cubic LiPt (Pm-3m), neutral N_i, 32-atom supercell, Pt-rich conditions; DFT (PBE); defect formation energy: 2.03 eV
tetragonal ordered Cd0.5Hg0.5Te (P-4m2); optB88-vdW; volume: 37.0 Å³ per atom
orthorhombic ordered Ge0.375Si0.625 (Amm2), (100) biaxial strain ε = +1% (a {110} plane of the underlying cubic structure); DFT (PBEsol); lattice constant a: 3.885 Å; lattice constant b: 7.875 Å; lattice constant c: 11.12 Å
trigonal TaWS2Se2 (P3m1); DFT (PBEsol); density of states within about 0.4 eV of the Fermi level: 0.354 states/eV per atom
layered hexagonal AlN, (10-10)-oriented surface, 8.6-Å-thick slab; HSE06@PBE; calculated smallest direct gap: 2.858 eV [lab value: AlN (F-43m): smallest direct gap 5.93 eV (film, spectroscopic ellipsometry)]
monoclinic Hf3SnSe2S6 (C2/m), atomically thin sheet, 1-layer slab; DFT (PBE) (remark: doubtful: the gap is so narrow that the bands may be crossed or inverted); calculated smallest direct gap: 0.021 eV
tetragonal Zr2N (P42/mnm), (001)-oriented surface, 4.9-Å-thick slab; DFT-LDA; calculated band gap: 0.00 eV
Ba2TeS5 (Cmm2); DFT (r2SCAN); volume: 26.5 Å³ per atom
half-Heusler ZrCoSb, Sn_Sb, on 1 of 8 sublattice sites; DFT-LDA (remark: doubtful: it includes the strain energy of another functional's geometry); substitution energy: 1.07 eV
monoclinic MoReS4 (Cm), atomically thin sheet, 1-layer slab; vdW-DF-cx; work function: 4.66 eV
orthorhombic ordered AlSb0.5As0.5 (Pmn21); DFT (PBEsol) (remark: doubtful); static permittivity: 12.8
monoclinic ordered CGe0.5Si2.5 (Cm), (010)-oriented surface, 7.1-Å-thick slab; DFT (PBE); work function: 4.34 eV
hexagonal InGa2N3 (P63mc); hybrid DFT (HSE06); calculated widest gap near the Fermi level: 1.767 eV; calculated gap between filled and empty levels: 1.767 eV
monoclinic ordered Mg0.25Cd0.5Zn0.25S (Cm), (010)-oriented surface, 10.0-Å-thick slab; DFT (PBEsol); surface energy: 0.43 J/m²
Ga7As4Sb3 (R3), N substituting for As (site 2 of 2), 1 in 8; DFT (PBE); lattice constant a: 10.96 Å; lattice constant c: 10.15 Å; mean distance from the doped site to its 4 nearest neighbours: 2.073 Å; change in volume per atom: -4.839 %
rhombohedral Hf2PtNiGe2 (R3m); DFT (PBEsol); energy of formation: -0.87 eV per atom
rhombohedral ZnInAlO4 (R3m); WC; calculated smallest direct gap: 1.796 eV
rutile GeO2, (100)-oriented surface, 9.0-Å-thick slab; HSE06@PBE; electron affinity: 6.17 eV
TaNI (P3m1); vdW-DF-cx; density of states within about 0.4 eV of the Fermi level: 0.490 states/eV per atom
Hf2ZrSeS5, atomically thin sheet; DFT (PBE) (remark: doubtful: it includes the strain energy of another functional's geometry); energy of formation: -1.61 eV per atom
BiSb3S3Te3, atomically thin sheet; DFT (PBEsol) (remark: doubtful); electron affinity: 4.64 eV
trigonal PdTeSe (P3m1), (11-20)-oriented surface, 5.9-Å-thick slab; DFT (r2SCAN); mean distance to the nearest neighbour: 2.534 Å; distance between the film's outermost nuclei: 3.673 Å; shortest distance between two atoms: 2.446 Å
monoclinic ordered W0.5Mo0.5O3 (Pm); rev-vdW-DF2; energy of formation: -2.15 eV per atom
GeSi2N4 (P21/m), (010) surface, 4.4 Å film; PBE+D3(BJ) (remark: doubtful: it includes the strain energy of another functional's geometry); surface energy: 2.83 J/m²